SevenNet-l3i5 (machine-learned potential) predicts that hexagonal MoNbB4 (space group P6/mmm, #191) has an elastic constant C44 of 67.40 GPa.
PET-OMat-S (machine-learned potential) gives tetragonal PtMn3Fe4 (space group P4/mmm, #123) an elastic constant C44 of 122.5 GPa and a maximum zone-centre vibrational frequency of the computational cell of 291.7 cm⁻¹.
PET-OMat-S (machine-learned potential) gives trigonal AlInPSb (space group P3m1, #156) an elastic constant C44 of 19.67 GPa.
PBE gives InGaAl2P4 (space group R3m) an elastic constant C44 of 37.23 GPa.
PET-OMat-S (machine-learned potential) gives hexagonal ZrHfN2 (space group P-6m2, #187) an elastic constant C44 of 113.6 GPa, a Poisson's ratio (Hill) of 0.253, a v_L (polycrystal) of 6.406 km s⁻¹, a speed of sound (shear waves, polycrystal) of 3.686 km s⁻¹ and a Debye temperature (elastic) of 533.2 K.
SevenNet-l3i5 (machine-learned potential) gives tetragonal Zr2HfCN2 (space group I4mm, #107) an elastic constant C44 of 118.8 GPa.
PET-OMat-S (machine-learned potential) predicts that tetragonal CuNi2Co (space group P4mm, #99) has an elastic constant C44 of 115.9 GPa, a Poisson's ratio (Hill) of 0.310, a v_L (polycrystal) of 5.668 km s⁻¹, a speed of sound (shear waves, polycrystal) of 2.974 km s⁻¹ and a Debye temperature (elastic) of 444.9 K.
SevenNet-0 (machine-learned potential) gives tetragonal ScSi2TaO8 (space group I-4m2, #119) an elastic constant C44 of 85.53 GPa.
In experiments on CdGeAs2 (I-42d), the C44 is 43.2 GPa (single crystal), the Poisson's ratio is 0.32, the longitudinal speed of sound is 3.78 km/s and the Debye temperature is 241 K (calorimetric, specific heat). PET-MAD-S 1.6+D3(BJ) (machine-learned potential) predicts that chalcopyrite cadmium germanium diarsenide has an elastic constant C44 of 39.23 GPa, a Poisson's ratio (Hill) of 0.299, a v_L (polycrystal) of 4.295 km s⁻¹, a speed of sound (shear waves, polycrystal) of 2.300 km s⁻¹ and a Debye temperature (elastic) of 262.0 K.
MACE-MPA-0 (machine-learned potential) gives rhombohedral ZnCoTe2 (space group R3m, #160) an elastic constant C44 of 16.69 GPa, a Poisson's ratio (Hill) of 0.319, a v_L (polycrystal) of 3.289 km s⁻¹, a speed of sound (shear waves, polycrystal) of 1.696 km s⁻¹ and a Debye temperature (elastic) of 189.4 K.
MACE-MPA-0+D3(BJ) (machine-learned potential) predicts that Sb2STe2 (space group R3m) has an elastic constant C44 of 28.47 GPa.
MACE-MPA-0 (machine-learned potential) predicts that tetragonal RuTiBa2O6 (space group P4/mmm, #123) has an elastic constant C44 of 87.97 GPa.
PBE predicts that trigonal SnGe4Si (space group P3m1, #156) has an elastic constant C44 of 35.54 GPa, a Poisson's ratio (Hill) of 0.222, a Vickers hardness (empirical model) of 5.817 GPa, a v_L (polycrystal) of 4.752 km s⁻¹, a speed of sound (shear waves, polycrystal) of 2.842 km s⁻¹ and a Debye temperature (elastic) of 318.6 K.
GFN1-xTB (tight binding) predicts that 3R-molybdenum(IV) selenide (space group R3m, #160) (remark: doubtful: it relaxed to a cell whose proportions differ from the given one's by over 8%) has an elastic constant C44 of 5.18 GPa.
PET-OMat-S (machine-learned potential) gives TiTaC (space group R3m) an elastic constant C44 of 24.19 GPa and a Poisson's ratio (Hill) of 0.371.
PBEsol predicts that AlInO3 (space group R32) has an elastic constant C44 of 82.98 GPa, a maximum zone-centre vibrational frequency of the computational cell of 668.0 cm⁻¹, a Poisson's ratio (Hill) of 0.305, a v_L (polycrystal) of 7.346 km s⁻¹, a speed of sound (shear waves, polycrystal) of 3.891 km s⁻¹ and a Debye temperature (elastic) of 589.6 K.